Calculated properties

A sheet of GeSb2Se4 was studied in DFT-PBE (remark: doubtful), where its electron affinity equals 5.51 eV.
Within AM05, NaAgAu2O2 in Cmme (superlattice with 1/1 periodicity) is found to have an energy of formation of -0.32 eV per atom.
ordered CuAl0.5In0.5O2 in P3m1 (superlattice with 2/2 periodicity) was studied in DFT-PBE, where its volume equals 12.7 Å³ per atom.
ordered Cd0.25Mg0.25Zn0.5Se0.5S0.5 in P-42m (superlattice with 2/2 periodicity) was studied in PET-MAD-S 1.6 (machine-learned potential), where its energy of formation equals -1.05 eV per atom.
A sheet of InTe (two layers, parallel, Te over Te) was studied in DFT-HSE06, where its calculated smallest direct gap equals 1.895 eV.
In experiments on Nb3Ga (Pm-3n), the band gap is 0 eV (a metal, no gap). Within rSCAN, A15 Nb3Ga is found to have a calculated band gap of 0.00 eV.
BaSrAl8 in P4/mmm (1 + 1 superlattice) was studied in PET-OMAD-S (machine-learned potential), where its shear modulus (Hill average) equals 20.03 GPa and its Young's modulus (Hill average) equals 53.11 GPa.
ZrSnSe2S2 in Cmm2 (superlattice with 4/4 periodicity) was studied in DFT-PBE (remark: doubtful: it includes the strain energy of another functional's geometry), where its energy of formation equals -0.73 eV per atom.
Within rev-vdW-DF2, a freestanding sheet of GeSe (parallel-stacked bilayer, Ge on top of Se) is found to have a binding energy of the two layers of 0.153 J/m².
A freestanding sheet of WO2 was studied in DFT (LDA), where its calculated smallest direct gap equals 1.873 eV.
ZnSnSe2 in Pm was studied in DFT-PBEsol, where its energy of formation equals -0.42 eV per atom.
Co2NiCu in P2/m was studied in DFT-PBE, where its net moment equals 0.94 μB per atom.
Within DFT (LDA), a freestanding sheet of PbI2 (parallel-stacked bilayer with I directly above non-interfacial I) is found to have a binding energy of the two layers of 0.136 J/m².
Within DFT-HSE06, a freestanding sheet of GaSe is found to have an ionization potential of 6.39 eV.
Within PBE+D3(BJ), SnPtSSeTe2 in P3m1 (superlattice with 2/2 periodicity) is found to have an energy of formation of -0.29 eV per atom.
Within DFT-PBE, a freestanding sheet of PtS2 is found to have an ionization potential of 6.36 eV.
Within MACE-MPA-0 (machine-learned potential), BaMg2Bi2 in P-3m1 is found to have an energy of formation of -0.61 eV per atom.
Within DFT-HSE06, a freestanding sheet of BiSbSe3 (bilayer, 180° twist, Se on top of Bi) (remark: doubtful) is found to have an electron affinity of 4.93 eV.
ordered ZrSSe0.25Te0.75 in Cm was studied in DFT-PBEsol, where its mean distance from Zr to its 6 nearest neighbours equals 2.694 Å.
PdAuSn8 in C222 was studied in MACE-MPA-0 (machine-learned potential), where its volume equals 25.4 Å³ per atom.
ordered Al0.5Ga0.5P0.5As0.5 in P-4m2 (superlattice with 2/2 periodicity) was studied in DFT-PBEsol, where its volume equals 21.5 Å³ per atom.
When SiO2 (amorphous) is measured, the electron mass is 0.5 m_e (film, tunnelling effective mass, thermally grown thin oxide, Fowler-Nordheim tunnelling). Within DFT-r2SCAN, SiO2 in Fd-3m is found to have a mean electron mass of 0.60 electron masses.
Within PET-OMat-S (machine-learned potential), Cu2MnSnSe2S2 in Fmm2 (superlattice with 1/1 periodicity) is found to have a shear modulus (Hill average) of 21.52 GPa, a Young's modulus (Hill average) of 57.64 GPa, a highest zone-centre vibration of the computed cell of 289.9 cm⁻¹, a Poisson's ratio (Hill average) of 0.339, a longitudinal speed of sound in a polycrystal of 4.263 km/s and a transverse speed of sound in a polycrystal of 2.102 km/s.
Within PET-OMat-S (machine-learned potential), NbCr2RuN2 in P4mm is found to have an energy of formation of -0.20 eV per atom.